DFT results

compound & space group & theory & result & experiment \\
\hline
NpPaSr2O6 & P21/c, No. 14 & r2SCAN+U & μ_0M_s 0.29 T & - \\
Zn2Ni9La & P4/mbm, No. 127 & r2SCAN meta-GGA & μ_0M_s 0.34 T; spin polarization of the density of states at the Fermi level -59 % & - \\
Li2CdMnF6 & R3 & r2SCAN+U & μ_0M_s 0.52 T & - \\
SnCu3F8 & C222, No. 21 & r2SCAN meta-GGA & μ_0M_s 0.068 T; spin polarization of the density of states at the Fermi level -100 % & - \\
Ga2Cr3NbC2 & P3m1, No. 156 & r2SCAN meta-GGA & μ_0M_s 0.17 T; spin polarization of the density of states at the Fermi level -15 % & - \\
C10H26Cu3N4O20 & P-1 & r2SCAN+U+rVV10 & μ_0M_s 0.021 T & - \\
Sr2CuPtO6 & P21/c & r2SCAN+U & μ_0M_s 0.28 T; spin polarization of the density of states at the Fermi level -100 % & - \\
PuYKCl6 & P-31c, No. 163 & r2SCAN+rVV10 & μ_0M_s 0.25 T & - \\
MoVTaO6 & P-31c, No. 163 & r2SCAN+U & μ_0M_s 0.47 T; spin polarization of the density of states at the Fermi level 100 % & - \\
CrFe & P4/nmm & r2SCAN meta-GGA & μ_0M_s 1.28 T; spin polarization of the density of states at the Fermi level -17 % & Fe0.5Cr0.5 (alloy, Im-3m): saturation moment per atom = 0.93 μB (saturation magnetisation at 0 K) \\
La3NiCu & C2/m & r2SCAN meta-GGA & μ_0M_s 0.068 T; spin polarization of the density of states at the Fermi level 17 % & - \\
V3RbF9 & P6/mmm, No. 191 & r2SCAN+U & μ_0M_s 0.43 T; spin polarization of the density of states at the Fermi level 100 % & - \\
ZrSc2Cs3Te6 & C2/m, No. 12 & r2SCAN+rVV10 & μ_0M_s 0.011 T; spin polarization of the density of states at the Fermi level 19 % & - \\
Cr4GaZnSe8 & F-43m, No. 216 & r2SCAN meta-GGA & μ_0M_s 0.50 T; spin polarization of the density of states at the Fermi level 87 % & - \\
Fe11Ba2Ge2O22 & P-3m1, No. 164 & r2SCAN+U & μ_0M_s 0.38 T; spin polarization of the density of states at the Fermi level -100 % & - \\
NaBaMoF6 & P312 & r2SCAN+U & μ_0M_s 0.22 T & - \\
Sr2In & P-62m & r2SCAN meta-GGA & μ_0M_s 0.060 T; spin polarization of the density of states at the Fermi level -46 % & - \\
V3O11P2 & P21/c, No. 14 & r2SCAN+U & μ_0M_s 0.17 T & - \\
TiCr2Na2Te6 & C2/m, No. 12 & r2SCAN+rVV10 & μ_0M_s 0.23 T; spin polarization of the density of states at the Fermi level 88 % & - \\
CrAg2Se2F & Pmmn, No. 59 & r2SCAN meta-GGA & μ_0M_s 0.32 T & - \\
Ta5EuK2O15 & Pbam, No. 55 & r2SCAN meta-GGA & μ_0M_s 0.23 T & - \\
YbFe2Si2 & I4/mmm & r2SCAN meta-GGA & μ_0M_s 0.65 T; spin polarization of the density of states at the Fermi level 50 % & - \\
Sc4MnRh5 & P4/mmm & r2SCAN meta-GGA & μ_0M_s 0.34 T; spin polarization of the density of states at the Fermi level 12 % & - \\
BiSnY4N & Cmcm, No. 63 & r2SCAN+rVV10 & μ_0M_s 0.10 T; spin polarization of the density of states at the Fermi level 29 % & - \\